Calculated properties

Formula & Symmetry & Case & Theory & Remark & Result & experiment \\
\hline
trigonal ordered CuGa$_{0.5}$Al$_{0.5}$O$_2$ & #164 & (10-10) surface, 5.0 Å slab & LDA & - & calculated E$_{gap}$ 0.99 eV & bulk CuGa0.5Al0.5O2 (alloy, R-3m): band gap = 2.84 eV (optical absorption) \\
orthorhombic ordered Zr$_{0.5}$Ti$_{0.5}$Si & #31 & (100) surface, 3.7 Å slab & r2SCAN & - & work function 4.04 eV & - \\
2H-NbS$_2$ & - & neutral boron interstitial, calculated in a cell of 24 atoms & rSCAN & - & N(E) within ~0.4 eV of E$_F$ 0.446 states/eV per atom & - \\
orthorhombic HfPtSi & #62 & nickel replacing platinum, 1 out of 8 & BLYP & doubtful: it includes the strain energy of another functional's geometry & energy of substitution 0.55 eV & - \\
cubic Pb$_2$LaPO$_6$ & #225 & - & RPBE & - & largest normal-mode wavenumber at the simulation cell's Brillouin-zone center 744.6 cm^-1 & - \\
GeO2 & I41/amd & Ag substituting for Ge, 1 in 10 & HSE06@PBE & - & calculated energy gap between occupied and unoccupied states 1.556 eV; net μ$_{spin}$ per cell 1 μ_B; largest atomic spin magnetic moment 0.346 μ_B & - \\
monoclinic ordered ZnGe$_{0.5}$Si$_{0.5}$N$_2$ & #7 & - & PBE & - & directionally averaged hole effective mass (harmonic mean) 1.116 m0 & - \\
Bi4S3Te3 & Cm & neutral Bi vacancy (site 3 of 4), 30-atom cell & LDA & - & calculated widest band gap in the vicinity of the Fermi level 0.269 eV; calculated energy gap between occupied and unoccupied states 0.000 eV & undoped Bi2Te1.5S1.5 (alloy, R-3m): band gap = 0.2 eV (ARPES at 10-80 K) \\
tetragonal ordered Ga$_{0.5}$Al$_{0.5}$N & #123 & - & HSE06@PBE & - & calculated E$_g$ (direct) 3.449 eV & - \\
tetragonal WGeSi & #107 & tantalum replacing tungsten, Ta doping level: 11.1% & PBEsol & - & N(E) within ~0.4 eV of E$_F$ 0.227 states/eV per atom & - \\
MoSi$_2$ & - & (001) film, around 8 angstroms thick, outermost silicon swapped out for arsenic & optB86b-vdW & - & N(E) within ~0.2 eV of E$_F$ 0.685 states/eV per atom & - \\
monoclinic Ni$_2$Ag$_3$ & #12 & - & revPBE & - & net spin moment 0.09 μB/atom & - \\
rhombohedral ordered Ga$_{0.2}$Al$_{0.8}$Sb & #160 & neutral interstitial gallium, 40 atoms per supercell, pure elements as reference & LDA & doubtful: it includes the strain energy of another functional's geometry & E$_f$ 1.40 eV & - \\
monoclinic ordered NiGe$_{0.5}$Si$_{0.5}$ & #4 & (001) surface, 4.6 Å slab & PET-OMat-S (machine-learned potential) & - & E$_{surf}$ 0.65 J/m^2 & - \\
orthorhombic NiAl$_2$ & #71 & (001) surface, 4.0 Å slab & MEAM (force field) & - & E$_{surf}$ 1.09 J/m^2 & - \\
LaCuOS & P4/nmm & - & MACE-MPA-0+D3(BJ) (machine-learned potential) & - & mean atomic volume 16.3 Å3/atom & volume = 17.00 Å³/atom (diffraction) \\
rhombohedral Co$_2$Ni$_3$Cu$_2$ & #160 & - & EAM (force field) & - & frequency of the lowest Γ-point optical mode (negative values denote imaginary frequencies) 56.20 cm^-1 & - \\
trigonal ordered Hg$_{0.5}$Cd$_{0.5}$Se & #156 & (11-20) surface, 8.8 Å slab & HSEsol & - & ionization energy 6.29 eV & - \\
Rh3Te4 & C2/m & - & PBEsol & - & shortest interatomic contact 2.606 Å & - \\
orthorhombic IrCuGe$_2$ & #58 & (010) surface, 13.1 Å slab & rSCAN & - & work function 4.63 eV & - \\
tetragonal CaMn$_2$Ge$_2$ & #139 & (100) surface, 7.9 Å slab & r2SCAN & - & N(E) within ~0.2 eV of E$_F$ 0.601 states/eV per atom; spin polarization near the Fermi level -14.15 %; largest atomic spin magnetic moment 3.530 μ_B & - \\
rutile IrO$_2$ & - & - & PBE & - & lattice parameter along the a axis 4.540 Å; c 3.189 Å; density ρ 11.32 g/cc; mean distance to the closest neighbouring atom 1.981 Å; shortest interatomic contact 1.981 Å & a = 4.49, c = 3.14 Å (rutile), density = 11.66 g/cm³ (tetragonal) \\
CsRb & Pm-3m & (110) surface, 16.3 Å film & PBE & - & E$_{surf}$ 0.07 J/m^2 & - \\
tetragonal Ni$_2$Cu & #139 & (100) surface, 3.7 Å slab & PBE & doubtful: it includes the strain energy of another functional's geometry & E$_{surf}$ 2.47 J/m^2 & - \\
tetragonal SrNi$_2$As$_2$ & #139 & (101) surface, 11.6 Å slab & rVV10 & - & work function 4.53 eV & - \\
orthorhombic PbZr$_2$SnO$_8$ & #35 & - & PBE & doubtful: it includes the strain energy of another functional's geometry & formation energy per atom -2.22 eV/atom & - \\
monoclinic ordered PbSi$_{0.5}$Ge$_{0.5}$O$_4$ & #6 & - & LDA & doubtful & directionally averaged hole effective mass (harmonic mean) 3.296 m0 & - \\
tetragonal Hf$_8$N$_5$ & #115 & neutral oxygen interstitial, calculated in a cell of 26 atoms & PBEsol & - & N(E) within ~0.4 eV of E$_F$ 0.434 states/eV per atom & - \\
rhombohedral ScBi$_2$FeO$_6$ & #146 & nickel replacing iron, 1 out of 4 & PBE & - & largest atomic spin magnetic moment 3.947 μ_B & - \\
monoclinic In$_3$NPAs & #8 & (010) surface, 6.1 Å slab & MACE-MPA-0+D3(BJ) (machine-learned potential) & - & E$_{surf}$ 0.80 J/m^2 & - \\
monoclinic AlBSbAs & #6 & - & MACE-MPA-0 (machine-learned potential) & - & polycrystalline longitudinal elastic wave velocity v$_l$ 4.930 km s⁻¹; S-wave velocity of the polycrystalline material 2.482 km s⁻¹; elastic Debye temperature θ$_D$ 300.7 K & - \\
tetragonal PdAu & #129 & (100) surface, 4.3 Å slab & r2SCAN & doubtful: it includes the strain energy of another functional's geometry & E$_{surf}$ 1.49 J/m^2 & - \\